Calculated properties

With DFT-PBEsol, we obtain for SiSn (space group Fm-3m) a density of 5.609 g/cm³, a mean distance to the nearest neighbour of 2.791 Å, a lattice constant a of 5.581 Å and a shortest distance from Sn to another atom of 2.791 Å.
With DFT-PBE, we obtain for InGaAlSb3 (space group Cm) a density of 4.967 g/cm³, a mean distance to the nearest neighbour of 2.721 Å, a lattice constant a of 16.70 Å, a lattice constant b of 4.484 Å, a lattice constant c of 10.71 Å and a β of the conventional cell of 105.8 °.
Calculations on BiF3 (space group P6_3/mmc) with DFT-PBE yield a density of 8.251 g/cm³, a mean distance to the nearest neighbour of 2.374 Å, a lattice constant a of 4.133 Å, a lattice constant c of 7.237 Å and a shortest distance from Bi to another atom of 2.370 Å. When BiF3 (phase not stated) is measured, the density is 8.3 g/cm³.
Calculations on Sr2HfTiO6 (space group P4/mmm) (33% unlike-species pairs, P4/mmm ordering) with DFT-PBEsol yield a density of 6.437 g/cm³ and a mean distance to the nearest neighbour of 2.130 Å.
Calculations on YAl2Si2 (space group P-3m1) with DFT-PBE yield a density of 3.282 g/cm³, a mean distance to the nearest neighbour of 2.601 Å, a lattice constant a of 4.208 Å, a lattice constant c of 6.566 Å and a mean distance from the Y site to its 6 nearest neighbours of 2.969 Å. Experimentally, it has a = 4.195, c = 6.581 Å (powder, X-ray diffraction).
Calculations on Rb2KCrF6 (space group Fm-3m) with DFT-PBEsol yield a density of 3.679 g/cm³, a mean distance to the nearest neighbour of 2.209 Å, a lattice constant a of 8.789 Å and a mean distance from the Cr site to its 6 nearest neighbours of 1.909 Å. As measured, Rb2KCrF6 (Fm-3m) has a = 8.817 Å (diffraction).
With DFT-PBEsol, we obtain for BiS3 (space group R3m) a density of 5.194 g/cm³, a mean distance to the nearest neighbour of 2.557 Å, a lattice constant a of 4.066 Å, a lattice constant c of 20.44 Å and a mean distance from the S site to its 6 nearest neighbours of 2.934 Å.
With DFT-PBE, we obtain for β-brass (CuZn) (space group Pm-3m) a density of 8.190 g/cm³, a mean distance to the nearest neighbour of 2.570 Å, a lattice constant a of 2.968 Å and a mean distance from the Cu site to its 8 nearest neighbours of 2.570 Å. In experiments on it, the density is 8.32 g/cm³ (zhanghengite, calculated from X-ray cell) and a = 2.94 Å (β', B2, phase below 450 °C).
With DFT-PBEsol, we obtain for Mn2ZnO4 (space group I4_1/a) (remark: not the ground state) a density of 5.366 g/cm³, a mean distance to the nearest neighbour of 1.928 Å, a lattice constant a of 6.025 Å, a lattice constant c of 8.159 Å and a mean distance from the Mn site to its 4 nearest neighbours of 1.924 Å. When Mn2ZnO4 (hetaerolite, I41/amd) is measured, the density is 5.2 g/cm³.
With rev-vdW-DF2, we obtain for W3NbS7Se (space group P3m1) a density of 7.060 g/cm³, a mean distance to the nearest neighbour of 2.442 Å, a lattice constant a of 3.223 Å, a lattice constant c of 24.79 Å and a mean distance from the Nb site to its 6 nearest neighbours of 2.455 Å.
Calculations on YScV2O6 (space group P-3m1) with DFT-PBE yield a density of 4.591 g/cm³, a mean distance to the nearest neighbour of 2.023 Å, a lattice constant a of 3.363 Å, a lattice constant c of 12.25 Å and a mean distance from the V site to its 5 nearest neighbours of 1.970 Å.
Calculations on AlGa5N6 (space group P-6m2) with PBE+D3(BJ) yield a density of 4.143 g/cm³, a mean distance to the nearest neighbour of 1.840 Å, a lattice constant a of 3.187 Å and a mean distance from the Ga site to its 3 nearest neighbours of 1.840 Å.
Calculations on CuSnF6 (space group R-3) with DFT-PBE yield a density of 4.246 g/cm³, a mean distance to the nearest neighbour of 2.012 Å, a lattice constant a of 5.356 Å, a lattice constant c of 13.99 Å and a mean distance from the Cu site to its 6 nearest neighbours of 2.031 Å. When it is measured, a = 5.13, c = 13.82 Å (diffraction).
Calculations on NiAs-type IrSn (space group P63/mmc) with DFT-PBE yield a density of 12.95 g/cm³, a mean distance to the nearest neighbour of 2.725 Å, a lattice constant a of 4.033 Å, a lattice constant c of 5.660 Å and a mean distance from the Ir site to its 8 nearest neighbours of 2.751 Å. When it is measured, a = 3.988, c = 5.567 Å (NiAs type, 298 K).
With DFT-PBEsol, we obtain for ordered Ga0.75Al0.25As (space group Pc) a density of 4.833 g/cm³, a mean distance to the nearest neighbour of 2.461 Å, a lattice constant a of 6.962 Å, a lattice constant b of 8.053 Å, a lattice constant c of 6.963 Å and a β of the conventional cell of 109.4 °.
With DFT-PBEsol, we obtain for hexagonal diamond Si (space group P6_3/mmc) a density of 2.319 g/cm³, a mean distance to the nearest neighbour of 2.351 Å, a lattice constant a of 3.830 Å, a lattice constant c of 6.332 Å and a mean distance from the Si site to its 4 nearest neighbours of 2.355 Å. Experiment gives Si (P63/mmc) a = 3.8, c = 6.28 Å (Si(IV), hexagonal hP4, 293 K, metastable phase). Experiment gives Si (Fd-3m) a density of 2.3 g/cm³ (bulk).